Compound	Space group	Case	Functional	Remark	Result	measured
Y2Fe2CSn2	C2/m	(010) surface, 6.1 Å film	r²SCAN	-	density of states within about 0.2 eV of the Fermi energy 0.467 states/eV per atom; spin polarization near the Fermi level 21.77 %; largest local spin magnetic moment μ_spin 2.776 μB	-
Mg₂GeO₄	#70	neutral V_Mg defect, 28-site supercell, all Δμ = 0 relative to the elemental phases	PBEsol	-	formation energy E_f 8.63 eV	-
NiZrSi	#62	neutral Pᵢ defect, 24-site supercell, all Δμ = 0 relative to the elemental phases	AM05	doubtful: it includes the strain energy of another functional's geometry	formation energy E_f 0.85 eV	-
La3Co3Sb	P63/m	(0001) surface, 4.2 Å film	HSE06	-	largest local spin magnetic moment μ_spin 0.958 μB	-
Ba4Bi2S	C2/m	(110) surface, 8.9 Å film	PBEsol	-	surface energy per unit area 0.42 J/m^2	-
MnScGe(10-10) surface	#189	slab thickness = 11.3 Å	PBEsol	-	density of states within about 0.2 eV of the Fermi energy 0.723 states/eV per atom; spin polarization near the Fermi level -7.66 %; largest local spin magnetic moment μ_spin 2.769 μB	-
TlSbTeO₆	#149	-	HISS	-	effective mass of electrons 0.40 mₑ	-
Zr₈N₃O₂(110) surface	#12	slab thickness = 5.5 Å	WC	-	work function φ 2.48 eV	-
TlHg₂WF₆(010) surface	#71	slab thickness = 7.8 Å	r²SCAN	-	mean nearest-neighbour distance 2.255 Å; slab thickness between the outermost nuclei 5.734 Å; shortest nearest-neighbor distance 1.863 Å	-
MgSrBa₂Si₂	#26	-	PBEsol	-	VRH shear modulus G 20.22 GPa; VRH-averaged elastic modulus E 50.49 GPa; Γ-point frequency of the computational cell's topmost phonon branch 238.0 cm^-1; ΔH_mix relative to BaSrSi (Pnma) and BaMgSi (Pnma) 21.29 meV/atom; VRH Poisson's ratio 0.248; aggregate compressional wave velocity V_P 3.882 km/s	-
InPd₂Dy	#225	-	PBEsol	-	volume per atom 18.7 A^3/atom	volume 18.97 Å³/atom (diffraction)
Pb7S3Se3Te	P1	neutral Se vacancy (site 2 of 3), 28-atom cell, from the pure elements	r²SCAN	-	formation energy E_f 2.57 eV	-
ordered Mg₀.₂Hg₀.₈Te(010) surface	#160	slab thickness = 6.9 Å	HISS	doubtful: the cell's symmetry or starting geometry may have kept it from a lower structure	calculated band gap 1.87 eV	-
InY₄Se₃	#139	neutral Hᵢ defect, 32-site supercell, all Δμ = 0 relative to the elemental phases	PBEsol	-	formation energy E_f 0.11 eV	-
Sn₂Au₂LaBa	#164	-	PET-OMat-S (machine-learned potential)	-	formation energy -0.79 eV atom⁻¹	-
Pd₄La₃Ca₃	#5	Pt_Pd defect (site 1 of 3), site fraction 1/12	SOGGA	-	density of states within about 0.4 eV of the Fermi energy 0.750 states/eV per atom	-